Simulation summary

HSE12 run on PtNb2 (#140), on the lattice of Nb2Co finished: calculated energy gap = 0.00 eV [experiment: unstrained PtNb2 (P42/mnm): band gap 0 eV (a metal, no gap)]
ωB97X run on ordered AlP0.25As0.75 (#121) finished: calculated energy gap = 6.32 eV
hybrid DFT (HSE06) run on In4PAs2Sb (P-42m) finished: calculated energy gap = 0.29 eV
r2SCAN+D3(BJ) run on MoW3S3Se5 (#156), -1% biaxial strain in the (0001) plane finished: calculated energy gap = 0.77 eV
DD-RSH-CAM run on Ca2NaAsO (#123), on the lattice of NaCa2SbO finished: calculated energy gap = 1.91 eV
HSEsol+SOC run on RuTaSi (#63), on the lattice of TaCoSi finished: calculated energy gap = 0.00 eV [experiment: unstrained RuTaSi (oI36, Ima2): band gap 0 eV (a metal, no gap)]
AM05 run on CsCl3 (#166) finished: calculated energy gap = 2.49 eV
hybrid DFT (HSE06) run on moganite (SiO2) (C2/c), +1.5% biaxial strain in the (010) plane, other dimensions held finished: calculated energy gap = 7.65 eV [experiment: unstrained SiO2 (phase not stated): band gap 8.8 eV]
RS-DDH run on SnPb2Br6 (#166), at 1 GPa finished: calculated energy gap = 3.17 eV
DD-RSH-CAM run on orthorhombic silicon disulfide (#72), +3% uniaxial strain along [100], other dimensions held finished: calculated energy gap = 5.28 eV
hybrid DFT (HSE06) run on Bi2CaO6 (#162) finished: calculated energy gap = 2.81 eV
hybrid DFT (HSE06) run on In6Ir (#123), +1.5% biaxial strain in the (110) plane finished: calculated energy gap = 0.00 eV
hybrid DFT (HSE06) run on half-Heusler PdYSb (#216) finished: calculated energy gap = 0.45 eV
DD-RSH-CAM run on MgBaTe2 (#160) finished: calculated energy gap = 2.34 eV
hybrid DFT (HSE06) run on hafnium diantimonide (HfSb2) (#139) finished: calculated energy gap = 0.00 eV
DFT (LDA) run on Al2Si (#164) finished: calculated energy gap = 0.00 eV
hybrid DFT (HSE06) run on theta-aluminum oxide finished: calculated energy gap = 6.58 eV [experiment: band gap 7.4 eV (θ)]
rVV10 run on InHAt2 (P63/mmc) finished: calculated energy gap = 0.00 eV
DD-r2SCANH run on InSc4YN6 (#156) finished: calculated energy gap = 1.44 eV
GW (G₀W₀@HSE06) run on SnGaAl3As2Se (#8) finished: calculated energy gap = 1.68 eV
GAM run on V2Al (Cmcm), +3% biaxial strain in the (010) plane, other dimensions held finished: calculated energy gap = 0.00 eV
DFT (r2SCAN) run on Nb2Zn (I4/mmm) finished: calculated energy gap = 0.00 eV
DFT (r2SCAN) run on SnHf5Se12 (#22) finished: calculated energy gap = 0.41 eV
hybrid DFT (HSE06) run on Ca3Ti2O7 (I4/mmm) finished: calculated energy gap = 3.41 eV [experiment: Ca3Ti2O7 (Cmc21): band gap 3.94 eV (single crystal, 300 K, optical absorption)]
DD-RSH-CAM run on lithium telluride (Li2Te) (#129) finished: calculated energy gap = 3.04 eV
hybrid DFT (HSE06) run on ZrLu2O5 (#15) finished: calculated energy gap = 5.93 eV
DFT (r2SCAN) run on ilmenite LN, +2% biaxial strain in the (11-20) plane, other dimensions held finished: calculated energy gap = 4.37 eV [experiment: unstrained LiNbO3 (R3c): optical gap 3.8 eV (optical absorption)]
DFT-PBEsol run on ordered Cd0.5Mg0.5S (#123) (remark: doubtful: the gap is so narrow that the bands may be crossed or inverted) finished: calculated energy gap = 0.06 eV
DFT (LDA) run on ordered MoSi0.5Ge1.5 (#5) finished: calculated energy gap = 0.00 eV
DFT (r2SCAN) run on CaRh2AlSi (I4mm), at 5 GPa finished: calculated energy gap = 0.00 eV
DFT (r2SCAN) run on TaAu (P4/mmm), 3 + 3 superlattice finished: calculated energy gap = 0.00 eV
PBEsol+DMFT run on NbSnHf2Se8 (#156) finished: calculated energy gap = 0.00 eV